r2SCAN meta-GGA predicts that BaAl2SnO6 in R-3 has a density of 4.737 g/cm³, a mean distance to the nearest neighbour of 1.991 Å, a lattice constant a of 5.100 Å, a lattice constant c of 18.96 Å and a mean distance from Al to its 3 nearest neighbours of 1.893 Å.
r2SCAN meta-GGA gives PbNaSeCl in R3m, #160 a density of 5.239 g/cm³, a mean distance to the nearest neighbour of 2.855 Å, a lattice constant a of 4.207 Å, a lattice constant c of 21.38 Å and a mean distance from the Pb site to its 6 nearest neighbours of 3.094 Å.
r2SCAN meta-GGA predicts that Ta3Cd in Cmmm has a density of 14.66 g/cm³, a mean distance to the nearest neighbour of 2.845 Å, a lattice constant a of 3.395 Å, a lattice constant b of 4.567 Å, a lattice constant c of 9.570 Å and a mean distance from the Cd site to its 14 nearest neighbours of 3.121 Å.
r2SCAN meta-GGA gives Mg2CdO3 in P3m1, #156 a density of 4.370 g/cm³, a mean distance to the nearest neighbour of 1.998 Å, a lattice constant a of 3.315 Å, a lattice constant c of 8.344 Å and a mean distance from the Mg site to its 4 nearest neighbours of 1.998 Å.
r2SCAN meta-GGA gives AgAu5In2 in I4/mmm a density of 14.90 g/cm³, a mean distance to the nearest neighbour of 2.921 Å, a lattice constant a of 6.138 Å, a lattice constant c of 7.821 Å, a mean distance from Ag to its 12 nearest neighbours of 2.970 Å and a mean distance from Au to its 12 nearest neighbours of 2.970 Å.
r2SCAN meta-GGA predicts that full-Heusler AlFeCo2 (-2.4% axial strain in the [001] direction) has a density of 7.415 g/cm³, a mean distance to the nearest neighbour of 2.444 Å, a shortest distance from Al to its first shell of neighbours of 2.444 Å, a longest distance from Al to its first shell of neighbours of 2.444 Å and a mean transverse strain of 0.821 %.
In experiments on Cu2ZnSiSe4 (orthorhombic, Pmn21), the density is 5.25 g/cm³ (calculated from lattice parameters). DFT (PBEsol) predicts that Cu2ZnSiSe4 in I-42m has a density of 5.350 g/cm³, a mean distance to the nearest neighbour of 2.351 Å, a lattice constant a of 5.504 Å, a lattice constant c of 10.99 Å and a mean distance from the Si site to its 4 nearest neighbours of 2.319 Å.
DFT (PBEsol) predicts that GaPb2La3 in P-3m1, #164 has a density of 8.464 g/cm³, a mean distance to the nearest neighbour of 3.349 Å, a lattice constant a of 5.485 Å, a lattice constant c of 6.783 Å and a mean distance from the Pb site to its 14 nearest neighbours of 3.599 Å.
r2SCAN meta-GGA predicts that Y3Cd2Ag in P4/mmm has a density of 6.547 g/cm³, a mean distance to the nearest neighbour of 3.186 Å, a lattice constant a of 3.684 Å, a lattice constant c of 11.20 Å and a mean distance from the Cd site to its 8 nearest neighbours of 3.230 Å.
r2SCAN meta-GGA gives SnZn2Al3 in P4/mmm, #123 a density of 5.229 g/cm³, a mean distance to the nearest neighbour of 2.787 Å and a mean distance from the Al site to its first shell of neighbours of 2.753 Å.
DFT (PBEsol) gives MgCu2SiTe4 in I-4, #82 a density of 5.265 g/cm³, a mean distance to the nearest neighbour of 2.572 Å, a lattice constant a of 6.006 Å, a lattice constant c of 12.07 Å and a mean distance from the Cu site to its 4 nearest neighbours of 2.558 Å.
DFT (PBEsol) predicts that Sc3Te2Se in P-3m1, #164 has a density of 5.694 g/cm³, a mean distance to the nearest neighbour of 2.787 Å, a lattice constant a of 3.990 Å, a lattice constant c of 9.924 Å and a mean distance from the Sc site to its 6 nearest neighbours of 2.841 Å.
As measured, TaInSr2O6 (Fm-3m) has a = 8.212 Å (diffraction). HSE06 hybrid DFT gives TaInSr2O6 in Fm-3m, #225 a density of 6.916 g/cm³, a mean distance to the nearest neighbour of 2.166 Å, a lattice constant a of 8.166 Å and a mean distance from the In site to its 6 nearest neighbours of 2.116 Å.
r2SCAN meta-GGA gives CrTiZr2Hf4N4 in Imm2, #44 a density of 9.960 g/cm³, a mean distance to the nearest neighbour of 2.147 Å, a lattice constant a of 6.412 Å, a lattice constant b of 7.509 Å, a lattice constant c of 7.287 Å and a mean distance from Ti to its 3 nearest neighbours of 2.084 Å.
r2SCAN meta-GGA gives La5Te in P4/mmm, #123 a density of 6.352 g/cm³, a mean distance to the nearest neighbour of 3.548 Å, a lattice constant a of 4.036 Å, a lattice constant c of 13.19 Å and a mean distance from the La site to its first shell of neighbours of 3.789 Å.
r2SCAN meta-GGA predicts that Cd3MgTe4 in C2/m, #12 has a density of 6.448 g/cm³, a lattice constant a of 14.25 Å, a lattice constant b of 4.284 Å, a lattice constant c of 7.471 Å, a β of the conventional cell of 99.99 ° and a mean distance from the Te site to its 6 nearest neighbours of 3.043 Å.